r2SCAN run on Pd4Au4Bi (I4/mmm) finished: elastic modulus c11 = 208 GPa, elastic modulus c12 = 104 GPa, elastic modulus c13 = 135 GPa, elastic modulus c33 = 174 GPa, elastic modulus c44 = 33.1 GPa, elastic modulus c66 = 14.5 GPa
r2SCAN shifted to the HSE06 gap + SOC run on MgTiPd2Bi2 (I-42d) finished: static refractive index n(0) = 5.82, electronic dielectric constant = 33.9, refractive index at 589 nm = 4.04, birefringence Δn at long wavelengths = 0.207, Δn at 589 nm = 0.011, direct optical absorption onset E_onset at 1 μm⁻¹ = 0.31 eV
r2SCAN+rVV10 run on C20H20Br4O8 (P-1) finished: energy above hull (E_hull) = 264 meV/atom, E_coh per atom = 4.72 eV per atom, theoretical density = 2.05 g/cc
HSE06 run on RbFeBr4 (P2_1/m) finished: theoretical Eg (direct) = 3.15 eV
r2SCAN run on Ca5Ir2Zn5 (C2/m) finished: Ca 3d PDOS at EF (states/eV/Ca atom) = 0.39, Ir 5d PDOS at EF (states/eV/Ir atom) = 0.37, Zn 3d PDOS at EF (states/eV/Zn atom) = 0.007
r2SCAN run on CaIrO3 (R-3) finished: average volume per atom = 12.6 Å³ per atom [observed: CaIrO3 (Cmcm): volume 11.29 Å³/atom (2 K, diffraction)]
r2SCAN+U run on TlFeAlF6 (C2) finished: energy above hull (E_hull) = 33 meV/atom, theoretical density = 4.64 g/cc, ΔHf (incl. SOC) = -2.974 eV per atom
r2SCAN+rVV10 run on TlInH (P1) finished: theoretical band gap = 0.00 eV
r2SCAN+rVV10 run on Cu5PdCl12 (P-1) finished: electron effective mass mn* (density of states) = 11 m₀, Nc at 300 K = 9.8e+20 cm⁻³, energy separation to the next conduction band of the same spin = 0.07 eV, effective mass of holes = 46 m₀, density-of-states mass md* for holes = 17 m₀, valence band effective density of states Nv at 300 K = 1.8e+21 cm⁻³
r2SCAN+rVV10 run on RbGeVTe3 (P2_1/m) finished: electron effective mass along the b axis = 3.3 m₀, effective electron mass in the a direction = 6.3 m₀
r2SCAN+rVV10 run on AgTe3 (Im-3m) finished: reflectance (λ = 450 nm) = 49 %, reflectance (λ = 550 nm) = 85 %, reflectance (λ = 633 nm) = 89 %, reflectance (λ = 650 nm) = 89 %
r2SCAN+rVV10 shifted to the HSE06 gap run on C20H16O2 (P-1) finished: direct optical absorption onset E_onset at 1 μm⁻¹ = 2.95 eV, theoretical onset energy in excess of the band gap Eg = 0.03 eV, direct optical absorption onset E_onset at 10 μm⁻¹ = 3.12 eV, α_direct at λ = 589 nm = 0.00 per μm, ideal solar cell efficiency for a 0.5 μm thick absorber with direct absorption only = 5.2 %